cubic BaTiO3 (Pm-3m), biaxially strained by -4.5% in the (001) plane, cell otherwise fixed by GW (G0W0 from PBE) => computed E_gap 3.25 eV [measured: unstrained BaTiO3 (Pm-3m): band gap 3.41 eV (thermal gap from high-temperature equilibrium conductivity (above 600 C), conductivity minimum vs PO2)]
Cs2IBr (Fm-3m), biaxial ε_∥ = -0.8%, (001) plane by DFT-PBEsol => computed E_gap 4.11 eV
tantalum oxide (Ta2O5) (Cmmm), uniaxially strained by +1.5% along [100] by HSE06@PBE => computed E_gap 3.88 eV [measured: unstrained Ta2O5 (phase not stated): band gap 3.9 eV]
platinum oxide (PtO2), 2D form, strained +1.6% along both in-plane axes by HSE06@PBE => computed E_gap 3.08 eV
AlB3N4 (Imm2), pressure: 0.5 GPa by PBE0@PBE => computed E_gap 4.54 eV
LiICl2 (R-3m), pressure: 4.5 GPa by HSE06@PBE => computed E_gap 2.01 eV
europium cadmium titanium oxide (EuCdTi2O6) (Fm-3m), pressure: 12 GPa by DFT-PBEsol => computed E_gap 0.00 eV
cadmium mercury sulfide (Cd2HgS3) (P3m1), biaxial ε_∥ = -1%, (0001) plane by PBEsol0 => computed E_gap 1.89 eV
W2Te3S, sheet, +1.5% biaxial strain in its plane by rVV10 => computed E_gap 1.14 eV
MoSSe (P-3m1), uniaxially strained by +3% along [0001] by GW (G0W0 from LDA) (remark: doubtful) => computed E_gap 1.28 eV [measured: MoSSe (P3m1): optical gap 1.78 eV (film, 1 layer, 0 K, photoluminescence of the neutral exciton)]
Al2SeS, 2D form by DFT-PBEsol => computed E_gap 1.95 eV
KLaNBr (R3m), +0.8% biaxial strain in the (11-20) plane by hybrid DFT (HSE06) => computed E_gap 3.10 eV
iron niobium selenide (FeNbSe4) (Cm), biaxial ε_∥ = +0.5%, (100) plane by DFT (r2SCAN) => computed E_gap 0.00 eV
Ge4SSe3 (P21), uniaxially strained by +2.4% along [010] by rev-vdW-DF2 => computed E_gap 0.91 eV [measured: GeS0.25Se0.75 (alloy, Pnma): band gap 1.27 eV (nanostructure, diffuse reflectance)]
In2Si2O7 (C2/m) by GW (G0W0 from PBE) => computed E_gap 4.67 eV
lithium vanadium oxide (Li2VO3) (Cc), ferromagnetic (100) sheets with alternating magnetization by r2SCANh => computed E_gap 2.05 eV
manganese iron germanide (MnFeGe4) (I422), biaxially strained by +2% in the (100) plane, cell otherwise fixed by PW91 => computed E_gap 0.00 eV
Co-Pt-Al compound Co3Pt3Al2 (Fmmm) by optB86b-vdW => computed E_gap 0.00 eV
BaCaF2Cl2 (P4mm), uniaxially strained by +1.6% along [001] by HSE06@PBE => computed E_gap 6.46 eV
cadmium zinc telluride (Cd2ZnTe3) (I-4m2), biaxial ε_∥ = -1%, (001) plane by DFT-PBE => computed E_gap 0.70 eV
wurtzite SiGe, biaxial ε_∥ = +1.5%, (0001) plane by GFN1-xTB (tight binding) => computed E_gap 0.42 eV [measured: Si0.5Ge0.5 (alloy, amorphous): optical gap 1.43 eV (film, hydrogenated a-Si,Ge:H, about 50 at.% Ge, magnetron sputtered, Tauc plot)]
HfSe2 (I-42d) by HSE06@PBE => computed E_gap 2.95 eV [measured: HfSe2 (P-3m1): band gap 1.1 eV]
PF5 (P63/mmc), [1-100]–[0001] shear strain: +2.25% by GLLB-SC => computed E_gap 12.77 eV
Ga6NP5 (C222), biaxial ε_∥ = +2.4%, (001) plane by HSE06@PBE => computed E_gap 1.27 eV